* lithium triniobate (LiNb3O8) (C2/c): r2SCAN meta-GGA G 58.9 GPa, tensile modulus 149 GPa, Poisson's ratio σ 0.27, crystal density 4.98 g/cc, B 105 GPa, universal anisotropy index A^U 0.27
* YNiIr2Si2 (yttrium nickel iridium silicide) (Imma): r2SCAN meta-GGA G 103 GPa, tensile modulus 263 GPa, Poisson's ratio σ 0.28, crystal density 10.8 g/cc, B 197 GPa, universal anisotropy index A^U 0.20
* Sc3AsP2 (P-3m1): r2SCAN meta-GGA G 66.3 GPa, tensile modulus 162 GPa, Poisson's ratio σ 0.23, crystal density 3.89 g/cc, B 98.8 GPa, universal anisotropy index A^U 0.33
* TaGe (tantalum germanide) (P2_13): r2SCAN meta-GGA G 98.7 GPa, tensile modulus 252 GPa, Poisson's ratio σ 0.28, crystal density 12.6 g/cc, B 188 GPa, universal anisotropy index A^U 0.10
* Ba2GeO4 (Pna21): r2SCAN meta-GGA G 31.0 GPa, tensile modulus 80.6 GPa, Poisson's ratio σ 0.30, crystal density 5.72 g/cc, B 64.7 GPa, universal anisotropy index A^U 0.55 [measured: Ba2GeO4 (orthorhombic, Pnma): density = 5.71 g/cm³]
* Ti2V2O7 (P1): r2SCAN+U G 54.4 GPa, tensile modulus 142 GPa, Poisson's ratio σ 0.31, crystal density 3.86 g/cc, B 116 GPa, universal anisotropy index A^U 0.83
* zinc gallium telluride (ZnGa2Te4) (I-42m): r2SCAN+rVV10 G 23.0 GPa, tensile modulus 57.7 GPa, Poisson's ratio σ 0.25, crystal density 5.67 g/cc, B 38.7 GPa, universal anisotropy index A^U 0.85 [measured: ZnGa2Te4 (alloy, I-42m): bulk modulus = 39.8 GPa (295 K, diamond-anvil X-ray diffraction to 12.1 GPa); ZnGa2Te4 (tetragonal): density = 5.57 g/cm³]
* CuAu5 (Cmmm): r2SCAN meta-GGA G 20.2 GPa, tensile modulus 58.0 GPa, Poisson's ratio σ 0.44, crystal density 17.5 g/cc, B 153 GPa, universal anisotropy index A^U 2.4
* Sr-Ag compound Sr3Ag2 (R-3): r2SCAN meta-GGA G 10.0 GPa, tensile modulus 26.2 GPa, Poisson's ratio σ 0.31, crystal density 4.44 g/cc, B 22.1 GPa, universal anisotropy index A^U 0.31
* Sc8CS3 (R-3m): r2SCAN meta-GGA G 43.7 GPa, tensile modulus 109 GPa, Poisson's ratio σ 0.25, crystal density 3.24 g/cc, B 72.2 GPa, universal anisotropy index A^U 0.38
* La-Pt-Zn compound LaPtZn2 (Cmcm): r2SCAN meta-GGA G 23.5 GPa, tensile modulus 63.8 GPa, Poisson's ratio σ 0.36, crystal density 9.61 g/cc, B 64.9 GPa, universal anisotropy index A^U 4.5
* La9AlSn2 (P4/mmm): r2SCAN meta-GGA G 24.2 GPa, tensile modulus 60.7 GPa, Poisson's ratio σ 0.25, crystal density 6.59 g/cc, B 41.2 GPa, universal anisotropy index A^U 0.33